{"compound": "trigonal GeMgN2", "space_group": "P3m1, no. 156", "system": "under biaxial strain of -0.8% in the (0001) plane", "method": "GGA-PBEsol", "remark": "without LO-TO splitting", "ω_max(Γ) [cm^-1]": 825}
{"compound": "rhombohedral B2PSb", "space_group": "R3m, no. 160", "system": "under biaxial strain of +2% in the (0001) plane", "method": "rev-vdW-DF2", "remark": "without LO-TO splitting", "ω_max(Γ) [cm^-1]": 733}
{"compound": "Ir3Ag", "space_group": "P4/mmm", "method": "PET-OMAD-S (machine-learned potential)", "remark": "without LO-TO splitting", "ω_max(Γ) [cm^-1]": 214}
{"compound": "trigonal BeSeTeZn", "space_group": "P3m1, no. 156", "system": "under biaxial strain of +0.75% in the (0001) plane", "method": "GGA-PBEsol", "remark": "without LO-TO splitting", "ω_max(Γ) [cm^-1]": 506}
{"compound": "hcp Re", "space_group": "P63/mmc", "system": "at 6 GPa", "method": "EAM (force field)", "remark": "without LO-TO splitting", "ω_max(Γ) [cm^-1]": 254}
{"compound": "rhombohedral BiNaTe2", "space_group": "R-3m, no. 166", "method": "GGA-PBEsol", "remark": "without LO-TO splitting", "ω_max(Γ) [cm^-1]": 145}
{"compound": "GaBNAs", "space_group": "P-6m2", "method": "PET-OMAD-S+D3(BJ) (machine-learned potential)", "remark": "without LO-TO splitting", "ω_max(Γ) [cm^-1]": 917}
{"compound": "rhombohedral ordered Ga0.5Al0.5Sb", "space_group": "R-3m, no. 166", "method": "LDA", "remark": "without LO-TO splitting", "ω_max(Γ) [cm^-1]": 208}
{"compound": "tetragonal AlPtTi2", "space_group": "P4/mmm, no. 123", "method": "GGA-PBEsol", "remark": "without LO-TO splitting", "ω_max(Γ) [cm^-1]": 316}
{"compound": "hexagonal C2TaV", "space_group": "P-6m2, no. 187", "method": "SevenNet-l3i5 (machine-learned potential)", "remark": "without LO-TO splitting", "ω_max(Γ) [cm^-1]": 687}
{"compound": "rhombohedral CdHgSeTe", "space_group": "R3m, no. 160", "method": "GGA-PBEsol", "remark": "without LO-TO splitting", "ω_max(Γ) [cm^-1]": 160}
{"compound": "tetragonal SSiZr", "space_group": "P4/nmm, no. 129", "measured": "highest zone-centre phonon = 347 cm⁻¹ (tetragonal PbFCl-type, single crystal, 300 K, Raman spectroscopy)", "method": "GGA-PBE", "remark": "without LO-TO splitting", "ω_max(Γ) [cm^-1]": 344}
{"compound": "rhombohedral CMoTi", "space_group": "R3m, no. 160", "method": "GGA-PBEsol", "remark": "without LO-TO splitting", "ω_max(Γ) [cm^-1]": 693}
{"compound": "tetragonal BaCu2Se2", "space_group": "I4/mmm, no. 139", "method": "GGA-PBEsol", "remark": "without LO-TO splitting", "ω_max(Γ) [cm^-1]": 184}
{"compound": "α-GeTe", "space_group": "R3m", "system": "at 1.5 GPa", "measured": "GeTe (R3m) at ambient pressure: highest zone-centre phonon = 123 cm⁻¹ (Raman)", "method": "GGA-PBEsol", "remark": "without LO-TO splitting", "ω_max(Γ) [cm^-1]": 112}
{"compound": "tetragonal H2Ti", "system": "under 9 GPa pressure", "method": "PET-OMAD-S (machine-learned potential)", "remark": "without LO-TO splitting", "ω_max(Γ) [cm^-1]": 1412}